formula & space group & system & theory & remark & result & experimental value \\
\hline
ordered Hf$_{0.5}$Zr$_{0.5}$O$_2$ & Pmmn, no. 59 & ε$_{biax}$ = -1.6% in the (001) plane & PBE & - & lattice parameter a 3.548 angstrom; unit cell dimension b 3.548 angstrom; c lattice constant 10.59 angstrom; crystal density 8.316 g cm⁻³; average nearest-neighbor distance 2.055 angstrom; distance from oxygen to the closest atom in its first coordination shell 2.050 angstrom & - \\
In$_4$Te$_2$SeS & Fmm2, no. 42 & - & PET-OMAD-S (machine-learned potential) & - & min. optical phonon freq. at Γ (imag. as negative) -27.67 cm^-1 & - \\
Sr2Ca2V3O10 & I4/mmm & - & r2SCAN & - & calculated k-mesh bandgap (can be wider than the actual bandgap, values under 0.1 eV given as 0) 0.00 eV & - \\
NaLaHf2O6 & I-42m & +2% uniaxial strain along [001], other dimensions held & PBEsol & doubtful & E$_{strain}$ 5.337 meV per atom & - \\
CoNi$_3$B$_2$ & Fmm2, no. 42 & - & MACE-MPA-0 (machine-learned potential) & - & volume per atom 8.8 Å³/atom & - \\
anatase titanium(IV) oxide & - & ε$_{biax}$ = +0.5% in the (110) plane & RPBE & - & volume per atom 12.0 Å³/atom & unstrained TiO2 (I41/amd): volume 12.01 Å³/atom (diffraction) \\
ZrHfTi$_2$O$_8$ & P$\bar{1}$, no. 2 & ε$_{biax}$ = +1% in the (001) plane & CHGNet 0.3.0 (machine-learned potential) & - & volume per atom 11.9 Å³/atom & - \\
Al2NP & P3m1 & -1.2% biaxial strain in the (10-10) plane & PBEsol & - & min. optical phonon freq. at Γ (imag. as negative) 143.3 cm^-1 & - \\
CHfSiO6 & P1 & +2% biaxial strain in the (100) plane & PBEsol & doubtful & electron effective mass m* 1.93 m0 & - \\
Sn$_2$SiGeSe$_8$ & Imm2, no. 44 & - & MACE-MPA-0 (machine-learned potential) & without LO-TO splitting & maximum zone-center phonon frequency (no LO-TO splitting) 259 cm^-1 & - \\
TiMoRu$_3$Ir$_3$ & P4mm, no. 99 & - & MACE-MPA-0 (machine-learned potential) & - & VRH shear modulus G 159.7 GPa; E$_{Hill}$ 406.9 GPa; C11 476.2 GPa; C12 211.9 GPa; C13 215.6 GPa; C33 457.1 GPa & - \\
AuSbV2O7 & C2 & +3% biaxial strain in the (001) plane & PBEsol & - & E$_{strain}$ 4.373 meV per atom; avg. in-plane stress (+ = tension) 1.780 GPa & - \\
Cs2BrI & P4/mmm & - & LDA & - & C33 40.10 GPa; C44 13.59 GPa & - \\
MgZnSSe & P3m1 & +1.2% biaxial strain in the (0001) plane & HSE06@PBE & - & calculated smallest direct gap 2.999 eV & - \\
InSbSeTe$_2$ & R3m, no. 160 & - & PET-MAD-S 1.6+D3(BJ) (machine-learned potential) & - & VRH shear modulus G 7.53 GPa; E$_{Hill}$ 20.91 GPa; C11 59.98 GPa; C12 37.71 GPa; C13 17.10 GPa; C33 35.33 GPa & - \\
TiPt3Si4 & Pm & -2.25% biaxial strain in the (001) plane & r2SCAN & - & calculated bandgap energy 0.00 eV & - \\
hafnium(III) nitride & P6$_3$mc, no. 186 & - & PBEsol & - & average DOS within approximately ±0.2 eV of the Fermi level 0.695 states/eV per atom; mean Fermi velocity ⟨v$_F$⟩ 3.880 10⁵ m/s; energy per atom referenced to the P63/mmc structure 506.5 meV per atom & - \\
Ti$_3$Co$_3$GeSi$_2$ & P$\bar{6}$, no. 174 & - & TPSS & doubtful: it includes the strain energy of another functional's geometry & formation energy per atom -0.76 eV atom⁻¹ & - \\
K$_5$MnF$_9$ & Pmc2$_1$, no. 26 & - & PBE+U & - & lattice parameter a 7.649 angstrom; unit cell dimension b 11.04 angstrom; c lattice constant 6.483 angstrom & - \\
GeSb$_2$Se$_4$ & - & isolated sheet & vdW-DF2 & doubtful & workfunction 6.23 eV & - \\
α-CsSnI3 & Pm-3m & +1.2% uniaxial strain along [111] & HSE06@PBE & - & calculated bandgap energy 0.83 eV & - \\
tetragonal zirconium oxide & - & uniaxially strained by +1% along [100] & PBEsol & - & min. optical phonon freq. at Γ (imag. as negative) 90.80 cm^-1; relative permittivity ε$_r$ (electronic contribution, averaged over directions) 5.597; directionally averaged long-wavelength refractive index 2.366 & ZrO2 (tetragonal, P42/nmc): refractive index 2.05 (film, visible region, approximate); unstrained ZrO2 (tetragonal, P42/nmc): electronic permittivity 4.9 (orientation average) \\
zinc-blende carborundum & - & - & PBEsol & - & energy per atom referenced to the R3m structure 0.90 meV per atom & - \\
VCr2O6 & Cmmm & - & PBEsol & - & magnetic moment per atom 0.56 μB per atom & - \\
Au$_3$Ag$_3$Sn$_2$ & Pm, no. 6 & +1.5% [001]/[010] shear strain & PBEsol & - & average nearest-neighbor distance 2.863 angstrom; distance from tin to the closest atom in its first coordination shell 2.928 angstrom; maximum first-shell Sn–neighbour separation r$_{max}$ 3.067 angstrom & - \\
spinel cobalt rhodium oxide & - & - & MACE-MPA-0 (machine-learned potential) & - & volume per atom 11.4 Å³/atom & - \\
SrZn$_2$Ag & P4/mmm, no. 123 & - & PET-OMat-S (machine-learned potential) & - & min. optical phonon freq. at Γ (imag. as negative) 78.85 cm^-1 & - \\
GeSi2 & P-3m1 & - & AM05 & - & electron effective mass m* 0.28 m0 & - \\
elemental sulfur & P3$_2$21, no. 154 & - & PBE & - & crystal density 1.565 g cm⁻³; average nearest-neighbor distance 2.071 angstrom; c lattice constant 4.406 angstrom; ⟨d⟩ from the S site to its 2 NNs 2.071 angstrom & S (octahedral (orthorhombic), Fddd): density 2.07 g/cm³ (273 K) \\
RbKDy$_2$S$_4$ & C2/m, no. 12 & ε$_{biax}$ = -3% in the (001) plane & PBE & - & average DOS within approximately ±0.2 eV of the Fermi level 1.195 states/eV per atom; spin polarisation in the vicinity of the Fermi level -100 %; largest on-site spin moment 4.814 μB; E$_{strain}$ 14.42 meV per atom; avg. in-plane stress (+ = tension) -2.998 GPa & - \\
barium hydride iodide & P4/nmm, no. 129 & +1.12% [100]/[001] shear strain & LDA & without LO-TO splitting & maximum zone-center phonon frequency (no LO-TO splitting) 818 cm^-1 & - \\
B20 CoGe & P213 & at 15 GPa & r2SCAN & - & min. optical phonon freq. at Γ (imag. as negative) 162.0 cm^-1 & - \\